Computed values

* VHf2SSe5 (Cm): r²SCAN+D3(BJ) average DOS within approximately ±0.2 eV of the Fermi level 0.394 states/eV per atom, spin polarization near the Fermi level 68.32 %, maximum atom-resolved spin moment 1.442 μ_B
* ReCoSi (P-62m): MACE-MPA-0 (machine-learned potential) elastic stiffness c44 143.3 GPa, Poisson's ratio (Voigt–Reuss–Hill average) 0.306, aggregate compressional wave velocity V_P 5.647 km s⁻¹, speed of sound (shear waves, polycrystal) 2.985 km s⁻¹, Debye temperature from elastic wave velocities 433.2 K
* TaNbN2 (P-3m1), biaxially strained by +1.5% in the (11-20) plane: optB88-vdW (remark: doubtful) average band velocity magnitude at E_F 4.239 10⁵ m/s
* LaCoGe6 (P4/mmm): r²SCAN+rVV10 computed electronic band gap 0.00 eV
* CmSe2 (Fm-3m): PBEsol D_calc 8.723 g/cm3, avg. NN distance r_NN 2.926 Å, lattice parameter along the a axis 6.756 Å, mean Se-site bond distance (CN = 4) 2.926 Å
* TiNbNi2Zn2 (P-3m1): PET-OMat-S (machine-learned potential) mean atomic volume 13.8 A^3/atom
* Mg4NiPtS8 (C2/m): PBEsol mean atomic volume 19.1 A^3/atom
* C8H26Al2N4 (P-1), at a pressure of 1.5 GPa: rVV10 electron band mass 1.09 m_e
* Ga8As3Sb5 (P3m1): WC computed electronic band gap 0.00 eV
* InSbSSe2 (P3m1), +1% uniaxial strain along [11-20]: r²SCAN+D3(BJ) directional harmonic mean hole mass ⟨1/m_h*⟩⁻¹ 0.542 m_e, median of the energy distribution of optical transitions 3.438 eV, ΔE vs. the undeformed cell 0.442 meV per atom, uniaxial stress (tension positive) 0.584 GPa
* Ba2TlNbO6 (R-3): MACE-MPA-0 (machine-learned potential) lowest optical phonon frequency at Γ (imaginary shown as negative) 14.04 cm^-1
* 1T-VTe2 (P-3m1): r²SCAN+rVV10 mean atomic volume 26.0 A^3/atom; vs expt.: VTe2 (C2/m): volume 24.47 Å³/atom (diffraction)
* Li3CeSb2 (P-3m1): WC mean atomic volume 21.7 A^3/atom
* F (Fmmm), at a pressure of 6 GPa: rev-vdW-DF2 mean atomic volume 10.9 A^3/atom
* HgZn3Se4 (I-42m): TASK electron band mass 0.14 m_e
* Cu3NbS4 (I-42m): PET-OMAD-S (machine-learned potential) elastic stiffness c44 19.88 GPa, Poisson's ratio (Voigt–Reuss–Hill average) 0.415, aggregate compressional wave velocity V_P 4.910 km s⁻¹, speed of sound (shear waves, polycrystal) 1.873 km s⁻¹, Debye temperature from elastic wave velocities 241.1 K